Calculated properties

When B2 MgAu (Pm-3m) (-3% biaxial strain in the (111) plane) is calculated with PBE, the lowest optical-branch frequency at the BZ center (negative for an imaginary mode) is 175.1 1/cm.

We ran AM05 on hexagonal GaAs (P6₃/mmc, hexagonal) and found that its density of states N(E) averaged over approximately E_F ± 0.2 eV is 0.444 states/eV per atom and its average band velocity magnitude at E_F is 8.583 10⁵ m/s.

We ran PBEsol on rhombohedral In₇As₆Sb (R3m, rhombohedral) and found that its a-axis lattice constant is 4.349 Å, its lattice parameter c is 74.59 Å, its density is 5.607 g/cm³ and its mean nearest-neighbour distance is 2.645 Å.

We ran r2SCAN on cubic HAlO₂ (Pa3̄, cubic) (+0.8% axial strain in the [001] direction) and found that its mean atomic volume is 6.8 Å^3/atom. In experiments on unstrained HAlO2 (Pnma), the volume is 7.38 Å³/atom (diffraction).

When orthorhombic NiGe₂ (Cmce, orthorhombic) (+2% biaxial strain parallel to (001)) is calculated with r2SCAN, the calculated band gap E_g is 0.00 eV.

We ran optB88-vdW on antiperovskite Mn₃AlN (Pm3̄m, cubic) and found that its density of states N(E) averaged over approximately E_F ± 0.2 eV is 0.635 states/eV per atom, its electron spin polarization in an energy window around E_F is -25.31 % and its largest on-site spin moment is 0.909 μ_B.

When CoIrNi2Si4 (Pm) is calculated with GFN1-xTB (tight binding) (remark: doubtful: it relaxed to a cell whose proportions differ from the given one's by over 8%), the K_0 is 124 GPa.

We ran MACE-MPA-0 (machine-learned potential) on rhombohedral CdGa₂O₄ (R3m, rhombohedral) and found that its mean atomic volume is 12.5 Å^3/atom.

When B20 NiSi (+1.6% (001) biaxial strain, out-of-plane dimension fixed) is calculated with PET-MAD-S 1.6 (machine-learned potential), the ΔE vs. the undeformed cell is 5.632 meV/atom and the mean in-plane stress σ_∥ (positive = tensile) is 4.869 GPa.

When trigonal TiSiC₂ (P3m1, trigonal) is calculated with MACE-MPA-0 (machine-learned potential), the enthalpy of formation is -0.13 eV/atom.

When HfSn3O8 (Cmmm) (at 4.5 GPa) is calculated with r2SCAN, the a-axis lattice constant is 7.192 Å, the b-axis lattice constant is 10.08 Å, the lattice parameter c is 3.530 Å, the density is 8.601 g/cm³, the mean nearest-neighbour distance is 2.171 Å and the shortest Hf–neighbor distance in the first coordination shell is 2.167 Å.

When ZrTi3Si4 (Pm) (at 8 GPa) is calculated with PET-OMat-S (machine-learned potential), the mean atomic volume is 14.9 Å^3/atom.

We ran HSE06@PBE on monoclinic ZrBr₄ (P2/c, monoclinic) (+3% (001) biaxial strain, out-of-plane dimension fixed) and found that its calculated smallest valence-to-conduction band gap at the same k-point is 4.330 eV.

When rhombohedral InLiH₂F₂ (R3m, rhombohedral) is calculated with PBEsol, the a-axis lattice constant is 3.875 Å, the lattice parameter c is 15.15 Å, the density is 4.090 g/cm³, the mean nearest-neighbour distance is 1.915 Å, the shortest In–neighbor distance in the first coordination shell is 1.739 Å and the distance from In to its farthest first-shell neighbor is 1.739 Å.

We ran r2SCAN on orthorhombic K₂CoC₂O₆ (Fdd2, orthorhombic) and found that its net magnetization is 0.27 μ_B/atom.

When GaAl3Sb4 (P-4m2) (at 4 GPa) is calculated with LDA, the electron effective mass m* is 0.30 m_0.